CaIr2Ti2 (I4/mmm) | HSE12s | density of states within about 0.2 eV of the Fermi level 0.592 states/eV per atom
CoInMn2 (F-43m), -1% biaxial strain in the (111) plane | r2SCAN (remark: not the ground state) | lattice constant a 6.143 Å | density 8.129 g/cm³ | mean distance to the nearest neighbour 2.644 Å | shortest distance from In to its first shell of neighbours 2.656 Å | longest distance from In to its first shell of neighbours 2.671 Å | strain normal to the (111) plane 0.679 % [experiment: unstrained CoInMn2 (F-43m): a = 6.142 Å (polycrystal, powder XRD)]